Within PET-MAD-S 1.6 (machine-learned potential), HgSnAs$_{2}$ (space group #8) is found to have a mean atomic volume of 28.8 Å3/atom.
MnCo3 (space group P63/mmc) (-1% biaxial strain in the (0001) plane) was studied in MEAM (force field), where its mean atomic volume equals 11.0 Å3/atom.
TiNbInC (space group #164) was studied in r2SCAN meta-GGA, where its mean atomic volume equals 15.4 Å3/atom.
Within HSE06 hybrid DFT, alpha-molybdenum diboride (space group #191) (-3% biaxial strain in the (11-20) plane) is found to have a mean atomic volume of 8.3 Å3/atom. Experiment gives unstrained MoB2 (P6/mmm) a volume of 8.14 Å³/atom (diffraction).